| formula | symmetry | case | method | mean atomic volume [Å^3/atom] | observed |
|---|---|---|---|---|---|
| B3Al2Sb5 | I-4m2 | -1% (001) biaxial strain | GGA-PBE | 22.5 | - |
| Ti3Nb3Al2C4 | P-3m1 | - | GGA-PBEsol | 12.8 | - |
| gallium nitride (GaN) | P6_3/mmc | - | GFN1-xTB (tight binding) | 11.3 | GaN (P63mc): volume = 11.52 Å³/atom (diffraction) |
| IrCuAl | Fmmm | - | GGA-PBE | 14.2 | - |
| InGa5N6 | P3m1 | - | GFN1-xTB (tight binding) | 13.6 | - |
| high tridymite (silica) | - | +2% (0001) biaxial strain | CHGNet 0.3.0 (machine-learned potential) | 17.7 | unstrained SiO2 (P63/mmc): volume = 15.23 Å³/atom (diffraction) |
| ordered Hf0.25Zr0.75N | P-3m1 | P-3m1 ordering, 25% unlike pairs | RPBE | 12.3 | - |
| K4ZnP2 | C222_1 | +4.5% (001) biaxial strain | LDA | 30.8 | unstrained K4ZnP2 (R-3m): volume = 34.53 Å³/atom (diffraction) |
| MnCoNi4Al4 | P4mm | +2% (001) biaxial strain | GGA-PBE | 12.3 | - |
| ordered Zr0.5Hf0.5O2 | P-4m2 | +2% (001) biaxial strain | PET-MAD-S 1.6 (machine-learned potential) | 11.6 | - |
| magnesium oxide (MgO) | R-3m | - | MACE-MPA-0 (machine-learned potential) | 9.7 | MgO (Fm-3m): volume = 9.44 Å³/atom (diffraction) |
| InGa2Sb3 | P3m1 | - | MACE-MPA-0+D3(BJ) (machine-learned potential) | 30.6 | - |
| PbHfO2S | P4/mmm | under 3 GPa | PET-OMAD-S (machine-learned potential) | 16.6 | - |
| Ga2AlAs3 | Imm2 | -2% (001) biaxial strain | LDA | 21.8 | - |
| Sc3CoC4 | Immm | - | GGA-PBEsol | 10.8 | volume = 11.11 Å³/atom (293 K, diffraction) |
| WMoO6 | Pmm2 | -2.4% biaxial strain in the (001) plane | GGA-PBE | 14.4 | - |
| InB3N4 | C2/m | - | vdW-DF2 | 11.9 | - |
| HfWN2 | P-6m2 | under uniaxial strain of +3% in the [1-100] direction | PET-OMat-S (machine-learned potential) | 11.3 | - |
| PbSiP2 | R3m | under 1 GPa | rev-vdW-DF2 | 25.4 | - |
| wurtzite cadmium selenide | - | +0.75% (0001) biaxial strain | GGA-PBEsol | 28.2 | unstrained CdSe (P63mc): volume = 28.05 Å³/atom (diffraction) |
| Re3Co5 | Pmm2 | - | PET-OMat-S (machine-learned potential) | 12.5 | - |
| Li4WO4 | I4/m | - | GGA-PBEsol | 10.2 | - |
| Zr8Al4CN3 | P-3m1 | - | GGA-PBEsol | 16.3 | - |
| chalcopyrite copper aluminum diselenide | - | - | WC | 22.0 | volume = 21.54 Å³/atom (diffraction) |